Calculated properties

formula  space group  system  experiment  functional  remark  calculated band gap [eV]
TlLuO3  P6_3cm  -  -  HSE06  -  2.2
AgAlGeSe4  I-4  -  AgAlGeSe4 (phase not stated): optical gap 2.02 eV (298 K)  r²SCAN+rVV10  -  1.8
PbSi3Te4  R3m  -  -  r²SCAN+rVV10  without spin-orbit coupling  0.3
ScAlO3  P63cm  -  -  HSE06  -  6.3
ytterbium(II) fluoride  P4_2/mnm  no spin  -  r²SCAN  -  0.0
Zn2SnO4  R-3  -  -  HSE06  -  2.9
BaZn(BO3)F  P-6  -  optical gap 5.56 eV (UV cut-off)  HSE06  -  5.5
Na2MgGeTe4  I-4  -  -  r²SCAN+rVV10  -  1.2
HgZn2Te3  Cc  -  -  HSE06  -  1.3
thulium borate  Ama2  -  -  HSE06  4f levels left out  6.4
NaZn2InTe4  I-42m  -  -  HSE06  -  1.9
Nd2GeBr2  P-3m1  -  -  HSE06  4f levels left out  0.4
Nb4NiGe  P4/mcc  -  -  r²SCAN+rVV10  -  0.0
scandium pyrogermanate  P2_1/c  -  -  HSE06  -  6.1
GaGeO3  P-31m  -  -  r²SCAN  -  3.0
Nowotny–Juza lithium zinc phosphide  -  -  band gap 2.04 eV (optical measurement at room temperature)  HSEsol  -  1.8
cubic BaSnO3  Pm-3m  -  band gap 2.95 eV (cubic perovskite, single crystal, optical transmission)  r²SCANh  -  2.5
InV2O5  C2/c  -  -  r²SCAN  -  0.0
CaBiO3  P2_1/c  -  -  DD-RSH-CAM with spin-orbit coupling  -  1.9
Ca2ZrN2  P-3m1  -  -  r²SCAN+rVV10  -  0.0
ZnBeTe2  P-4m2  -  -  r²SCAN+rVV10  -  2.0
Hg2CdO2(SO4)  P-1  -  -  HSE06  -  3.1
β-iron(II) molybdate  -  -  -  r²SCAN+U  -  1.8
ilmenite-type NaNbO3  R-3  -  NaNbO3 (Pbcm): band gap 3.48 eV  HSE06  -  5.6
Li2(OH)I  Pnma  -  -  HSE06+D3  -  5.7
Na3NdBr6  R3  -  -  HSE06  4f levels left out  5.4
cation-ordered rock-salt lithium orthoniobate  -  -  -  DD-RSH-CAM with spin-orbit coupling  -  7.1
Mg2MnF6  P-31m  -  -  r²SCAN+U+rVV10  -  5.0
RbCaBrCl2  P4mm  -  -  HSE06  -  6.0
Cu2CdSiTe2Se2  Fmm2  -  -  DD-r²SCANH with spin-orbit coupling  -  1.1
Cu2Ga2Se3S  C2  -  CuGaS0.5Se1.5 (alloy, I-42d): optical gap 1.67 eV (absorption)  an optimally tuned hybrid with spin-orbit coupling  -  1.6
manganese orthosilicate  R-3  -  -  HSE06  -  4.0